ScPb2BiO6 in P4/mmm; optB86b-vdW; calculated direct band gap: 0.177 eV
V₂NbTiTa₂C₄ in Pm; DFT-PBE; E_f: -0.60 eV atom⁻¹
SnCSi₂O₈ in C2; MACE-MPA-0 (machine-learned potential); V/N: 12.6 Å³ per atom
NbSi₅C₆ in P3m1, fixed GeSi₅C₆ cell; r²SCAN+rVV10; calculated E_gap: 0.00 eV
MoNbN2 in P4/mmm; DFT-PBE (remark: doubtful); mean Fermi velocity ⟨vF⟩: 5.516 10⁵ m/s
cubic potassium niobium oxide, ε_biax = +1% in the (001) plane; HSE06@PBE; calculated direct band gap: 4.012 eV
LaLuO3 in P3m1; revPBE; calculated E_gap: 4.14 eV; vs experiment: LaLuO3 (perovskite, Pnma): optical gap 5.6 eV
manganese phosphorus trisulfide (MnPS₃), ultrathin sheet; HSEsol; maximum local spin moment: 1.059 μB
Hf₂N₂O in C2/c; DFT (r2SCAN); shortest Hf–X distance (X any atom): 2.064 Å
TaBiBa₂O₆ in I4/m, uniaxially strained by +1.2% along [001]; DFT (LDA); calculated E_gap: 2.62 eV; vs experiment: TaBiBa2O6 (R-3): band gap 3.2 eV (film, 40 nm, optical absorption)
HfZr3Se8 in R-3m, +5.4% shear strain between [0001] and [1-100]; DFT-PBEsol; DOS within ~0.4 eV of EF: 0.370 states/eV per atom; strain-induced change in total energy: 3.827 meV atom⁻¹; shear stress τ: 1.147 GPa
WMo3S5Se3 in Pm, +3% uniaxial strain along [010]; PBE+D3(BJ) (remark: without LO-TO splitting); highest optical phonon frequency at Γ: 433 cm⁻¹